r²SCAN+D3(BJ) predicts that Ge₂O₃H₂ in R-3 (+0.75% shear strain between [11-20] and [1-100]) has a calculated E_gap of 4.9 eV.
PET-OMat-S (machine-learned potential) gives Mg5Hg3S4Se4 in R3m a c44 of 13.97 GPa, a Voigt-Reuss-Hill Poisson ratio ν_VRH of 0.351, a polycrystalline longitudinal sound velocity of 3.859 km s⁻¹, an aggregate shear-wave velocity V_S of 1.851 km s⁻¹ and an elastic Debye temperature θ_D of 208.1 K.
r²SCAN+D3(BJ) gives Al2TeSe in P63mc a B_0 of 27 GPa.
DFT (PBE) predicts that the titanium molybdenum silicide TiMoSi₄ in F222 (+1.5% uniaxial strain along [001]) has a cell volume per atom of 14 A^3/atom.
rSCAN gives a sheet of Hf₃S₄Se₂ an electron affinity (EA) of 5.1 eV.
r²SCAN+D4 gives zinc-blende AlAs in F-43m (-2% uniaxial strain along [111]) a calculated direct band gap of 2.648 eV. When unstrained AlAs (F-43m) is measured, the smallest direct gap is 3.02 eV (300 K).
PBE+U predicts that Gd₂Ti₂O₅Te₂ in I4/mmm has a formation energy from the elements of -3.0 eV atom⁻¹.
PW91 gives a sheet of NbO₂ (niobium dioxide) (+1.6% uniaxial strain along a shortest lattice vector, other dimensions held) a calculated E_gap of 0.0 eV.
WC predicts that rock-salt niobium(IV) carbide (at 3 GPa) has a calculated E_gap of 0.0 eV. When NbC (NaCl type, Fm-3m) at ambient pressure is measured, the band gap is 0 eV (a metal, no gap).
MACE-MPA-0 (machine-learned potential) gives Pb2SeTe in P3m1 a cell volume per atom of 41 A^3/atom.
SCAN predicts that Cu₂Co₃Pt intermetallic in Cmmm has an electronic DOS in a window of about ±0.2 eV centered on the Fermi energy of 0.584 states/eV per atom, an electron spin polarization in an energy window around E_F of -53.54 % and a largest local magnetic moment (spin contribution) of 1.991 μB.
DFT (PBE) predicts that ordered Hf₀.₇₅Zr₀.₂₅N in I4/mmm (-1.2% biaxial strain in the (110) plane) has a strain perpendicular to the (110) plane of 0.870 %.
DFT (r2SCAN) predicts that W₂Si₃C₅ in I-4m2 (-2% biaxial strain in the (001) plane) has a cell volume per atom of 11 A^3/atom.
optB88-vdW predicts that MoSSe in P3m1 has a c44 of 13.67 GPa and a Voigt-Reuss-Hill Poisson ratio ν_VRH of 0.244.
PW91 predicts that ordered Cd₀.₈Hg₀.₂S in R3m has a directional harmonic mean hole mass ⟨1/m_h*⟩⁻¹ of 0.251 mₑ.
DFT (PBEsol) predicts that NiSi2 in Fm-3m has an electronic DOS in a window of about ±0.2 eV centered on the Fermi energy of 0.298 states/eV per atom, a Fermi velocity averaged over the Fermi surface of 6.649 10⁵ m/s, a Voigt–Reuss–Hill shear modulus of 52.17 GPa, an isotropic Young's modulus in the Voigt–Reuss–Hill (VRH) scheme of 141.0 GPa, a c11 of 198.0 GPa and a c12 of 138.1 GPa.
DFT (r2SCAN) gives ordered PbS₀.₉Se₀.₁ in C2/m (+4.5% uniaxial strain along [001]) a cell volume per atom of 27 A^3/atom.
DFT (PBE) predicts that BaIn intermetallic in Pm-3m has an electronic DOS in a window of about ±0.2 eV centered on the Fermi energy of 0.832 states/eV per atom and a Fermi velocity averaged over the Fermi surface of 4.992 10⁵ m/s.
MACE-MPA-0+D3(BJ) (machine-learned potential) gives cubic CaZrO3 in Pm-3m (started as Cmmm) a cell volume per atom of 14 A^3/atom. Measurements on it find a volume of 12.99 Å³/atom (diffraction).
DFT (PBEsol) gives ordered SnSe₀.₂Te₀.₈ in R-3m (+1% biaxial strain in the (0001) plane, other dimensions held) an E_strain of 1.976 meV per atom and an average in-plane normal stress (+ tensile, − compressive) of 1.048 GPa.
DFT (PBE) gives MnCo3 in C2/m (remark: doubtful) a magnetization M of 1.5 μ_B/atom. Measurements on Co0.75Mn0.25 (alloy, Fm-3m) find a saturation moment per atom of 0.5 μB (magnetisation).
DFT (PBEsol) gives MnNi₂Cu₂ intermetallic in I4/mmm a magnetization M of 0.8 μ_B/atom.
DFT (PBEsol) predicts that tetragonal perovskite barium titanium oxide (+2% uniaxial strain along [100], other dimensions held) (remark: without LO-TO splitting) has a highest Γ-point phonon frequency of 518 cm⁻¹. In the lab, unstrained BaTiO3 (P4mm) shows a highest zone-centre phonon of 515 cm⁻¹ (single crystal, Raman).
DFT (PBEsol) gives the tantalum niobium nitride TaNb₅N₆ in C2/m (-1% biaxial strain in the (001) plane) (remark: doubtful) an E_strain of 4.899 meV per atom.